Simulation summary

crystal & symmetry & theory & remark & result & observed \\
\hline
zincospiroffite (Zn$_2$Te$_3$O$_8$) & - & GGA-PBEsol & - & electronic permittivity 4.55 & - \\
D8₈ Mn$_5$Si$_3$ & - & r²SCAN & - & volume 12.7 Å³ per atom & volume 12.44 Å³/atom (diffraction) \\
LiSrAl$_3$N$_4$ & P-1 & PBE0 & - & calculated least direct gap 5.13 eV & - \\
hP12-WB2 & P63/mmc & B3LYP & - & isotropic shear modulus 225 GPa; isotropic Young's modulus 549 GPa; isotropic Poisson's ratio 0.217; elastic constant C11 602 GPa; elastic constant C12 133 GPa; elastic constant C13 190 GPa & - \\
body-centered cubic Ba & - & SCAN & - & elastic constant C33 12.0 GPa; elastic constant C44 9.1 GPa; elastic constant C66 9.1 GPa & C44 9.5 GPa (single crystal) \\
gamma'-MoC & P63/mmc & SCAN & - & formation energy 0.13 eV per atom & MoC (phase not stated): formation enthalpy -0.148 eV/atom (298.15 K) \\
SrIn$_2$As$_2$ & P6$_3$/mmc & r2SCAN+D3 & - & volume 28.0 Å³ per atom & - \\
rutile TiO$_2$ & - & BLYP & - & isotropic shear modulus 108 GPa; isotropic Young's modulus 274 GPa; isotropic Poisson's ratio 0.266; elastic constant C11 247 GPa; elastic constant C12 152 GPa; elastic constant C13 138 GPa & shear modulus 112.4 GPa (rutile, ultrasonic), Young's modulus 283 GPa (rutile, ceramic), Poisson's ratio 0.28 (296 K, purity 99.6%, sample density 4.01 g/cm3), C11 271.4 GPa (rutile, single crystal, 298 K, adiabatic), C12 177.96 GPa (rutile, single crystal, 298 K), C13 149 GPa (rutile, single crystal, 293 K) \\
matlockite-type PbBrF & - & LAK & - & bulk modulus 42 GPa & - \\
B19 TiPt & Pmma & revTPSS & - & volume 15.2 Å³ per atom & TiPt (Pm-3m): volume 16.26 Å³/atom (diffraction) \\
spinel Sn3N4 & Fd-3m & HSEsol & - & calculated least direct gap 1.91 eV & band gap 1.6 eV (γ, spinel, direct, approximate) \\
Li$_2$In$_2$GeS$_6$ & Cc & HSE06+D3 & - & calculated least direct gap 3.05 eV & band gap 3.45 eV \\
CoS$_2$ & Pa-3 & r2SCAN+D3 & - & net magnetic moment 0.33 μB per atom & saturation moment per atom 0.31 μB \\
Zr$_2$Co & I4/mcm & GGA-PBE & - & volume 18.4 Å³ per atom & volume 18.62 Å³/atom (diffraction) \\
gupeiite (Fe$_3$Si) & - & MS2 & - & isotropic shear modulus 127 GPa; isotropic Young's modulus 323 GPa; isotropic Poisson's ratio 0.268; elastic constant C11 331 GPa; elastic constant C12 182 GPa; elastic constant C13 182 GPa & shear modulus 88 GPa (experimental value quoted from Rausch and Kayser), Young's modulus 228 GPa (experimental value quoted from Rausch and Kayser), C11 232 GPa (single crystal, 293 K, ultrasonic), C12 156.27 GPa (DO3) \\
CsInTe2 & C2/c & DFT-LDA & it relaxed far from the starting structure & lattice constant a 12.178 Å; lattice constant b 12.171 Å; lattice constant c 17.700 Å; cell angle β 102.40 degrees & - \\